compound  space group  case  theory  calculated band gap [eV]  measured
TaCoSi  R-3m  -  DFT-HSE06  0.58  -
orthorhombic antiperovskite Sr3SiO  -  +2.25% shear strain between [100] and [010]  r²SCANh  0.98  unstrained Sr3SiO (Pnma): band gap = 0.84 eV (powder, diffuse reflectance)
Sc4SnSe3  Cmmm, orthorhombic  -0.75% biaxial strain in the (010) plane  r²SCAN+SOC  0.00  -
SrZnTi2N4  P4mm, tetragonal  -  DFT-HSE06  1.06  -